Computed values

Q: What does r²SCAN give for tetragonal ordered Zr$_{0.5}$Ti$_{0.5}$SiSe in P4mm?
A: The lattice parameter a is 3.523 Å, the unit-cell edge length c is 8.653 Å, the D$_{calc}$ is 5.461 g/cm3 and the average nearest-neighbor distance is 2.632 Å.

Q: What does r2SCAN+D3(BJ) give for orthorhombic H$_6$RbTa in Pmmm (at 2.5 GPa)?
A: The lattice parameter a is 3.198 Å, the length of lattice vector b is 3.959 Å, the unit-cell edge length c is 6.836 Å, the D$_{calc}$ is 5.228 g/cm3 and the average nearest-neighbor distance is 1.966 Å.

In experiments on unstrained Ag2ZnSiS4 (monoclinic, Pc), the density is 4.366 g/cm³ (calculated from X-ray cell).
Q: What does HSE give for Ag2ZnSiS4 in Pc (+1% uniaxial strain along [001])?
A: The lattice parameter a is 6.447 Å, the length of lattice vector b is 6.575 Å, the unit-cell edge length c is 10.30 Å, the D$_{calc}$ is 4.289 g/cm3, the average nearest-neighbor distance is 2.262 Å and the shortest Si–X distance (X in the first shell) is 2.130 Å.

Task: estimate the GGA-PBEsol result for Ga2AlPAs2 in Imm2 (-3% biaxial strain in the (010) plane).
Answer: lattice parameter a 3.842 Å, length of lattice vector b 4.041 Å, unit-cell edge length c 16.24 Å, D$_{calc}$ 4.575 g/cm3, average nearest-neighbor distance 2.372 Å and shortest P–X distance (X in the first shell) 2.339 Å

Q: What does r²SCAN give for orthorhombic ordered In$_{0.5}$Ga$_{0.5}$Te$_{0.75}$S$_{0.25}$ in Fmm2?
A: The lattice parameter a is 6.583 Å, the length of lattice vector b is 11.89 Å, the unit-cell edge length c is 12.02 Å, the D$_{calc}$ is 5.536 g/cm3 and the average nearest-neighbor distance is 2.677 Å.

When HgTe (F-43m) is measured, the density is 8.17 g/cm³.
Q: What does GGA-PBEsol give for wurtzite HgTe in P63mc?
A: The lattice parameter a is 4.603 Å, the unit-cell edge length c is 7.553 Å, the D$_{calc}$ is 7.866 g/cm3 and the average nearest-neighbor distance is 2.822 Å.

Task: estimate the rVV10 result for trigonal Sn$_4$Te$_{10}$V in P$\bar{3}$m1 (-1% [11$\bar{2}$0] uniaxial strain).
Answer: lattice parameter a 4.285 Å, unit-cell edge length c 30.31 Å, D$_{calc}$ 6.282 g/cm3, average nearest-neighbor distance 2.998 Å, shortest V–X distance (X in the first shell) 2.829 Å and longest center-to-vertex distance in the V coordination polyhedron 2.839 Å

Task: estimate the r²SCAN result for monoclinic CrP$_4$V$_3$ in Pm.
Answer: lattice parameter a 5.436 Å, length of lattice vector b 3.154 Å, unit-cell edge length c 6.061 Å, D$_{calc}$ 5.253 g/cm3, average nearest-neighbor distance 2.320 Å and angle β between the conventional lattice vectors a and c 90.27 deg

In the lab, unstrained ZnTiO3 (R3c) shows a = 5.095, c = 13.718 Å (powder X-ray diffraction). In the lab, unstrained ZnTiO3 (R-3) shows a density of 5.12 g/cm³ (298 K).
Q: What does HSE give for LiNbO3-type ZnTiO3 in R3c (+3.6% uniaxial strain along [0001])?
A: The lattice parameter a is 5.049 Å, the unit-cell edge length c is 14.23 Å, the D$_{calc}$ is 5.114 g/cm3, the average nearest-neighbor distance is 1.883 Å, the shortest Zn–X distance (X in the first shell) is 2.036 Å and the longest center-to-vertex distance in the Zn coordination polyhedron is 2.238 Å.

Q: What does r²SCAN give for rhombohedral AgCl$_6$Cu in R$\bar{3}$ (at 4.5 GPa)?
A: The lattice parameter a is 5.812 Å, the unit-cell edge length c is 16.24 Å, the D$_{calc}$ is 4.028 g/cm3, the average nearest-neighbor distance is 2.315 Å, the shortest Cl–X distance (X in the first shell) is 2.297 Å and the longest center-to-vertex distance in the Cl coordination polyhedron is 2.436 Å.

Task: estimate the GGA-PBEsol result for Sr2NiCuAs2 in P-6m2.
Answer: lattice parameter a 4.105 Å, unit-cell edge length c 8.764 Å, D$_{calc}$ 5.808 g/cm3 and average nearest-neighbor distance 2.647 Å

Task: estimate the r²SCAN result for triclinic ordered K$_{0.5}$Rb$_{0.5}$SeO$_4$F in P1 ((010) biaxial strain, ε = -2%).
Answer: lattice parameter a 5.410 Å, length of lattice vector b 5.979 Å, unit-cell edge length c 7.464 Å, D$_{calc}$ 3.326 g/cm3, average nearest-neighbor distance 1.735 Å and shortest Rb–X distance (X in the first shell) 2.774 Å

Task: estimate the r²SCAN result for tetragonal Al$_2$CuNi in P4/mmm ((001) biaxial strain, ε = -1%).
Answer: lattice parameter a 2.873 Å, unit-cell edge length c 5.901 Å, D$_{calc}$ 6.006 g/cm3, average nearest-neighbor distance 2.492 Å, shortest Al–X distance (X in the first shell) 2.473 Å and longest center-to-vertex distance in the Al coordination polyhedron 3.082 Å

Task: estimate the HSE result for cubic NbO$_6$ScSr$_2$ in Fm$\bar{3}$m.
Answer: lattice parameter a 8.084 Å, D$_{calc}$ 5.143 g/cm3 and average nearest-neighbor distance 2.156 Å

In the lab, MoPt2 (Immm) shows a = 2.765, b = 3.938, c = 8.296 Å (diffraction, on the paper's own axes).
Task: estimate the r²SCAN result for orthorhombic MoPt$_2$ in Immm ((010) biaxial strain, ε = -1%).
Answer: lattice parameter a 2.729 Å, length of lattice vector b 3.997 Å, unit-cell edge length c 8.224 Å, D$_{calc}$ 18.00 g/cm3, average nearest-neighbor distance 2.706 Å and shortest Mo–X distance (X in the first shell) 2.729 Å

Q: What does HSE give for monoclinic ordered Cd$_{0.625}$Mg$_{0.375}$S$_{0.875}$Te$_{0.125}$ in Cm?
A: The lattice parameter a is 14.46 Å, the length of lattice vector b is 8.346 Å, the unit-cell edge length c is 6.759 Å, the D$_{calc}$ is 4.018 g/cm3, the average nearest-neighbor distance is 2.506 Å and the angle β between the conventional lattice vectors a and c is 90.24 deg.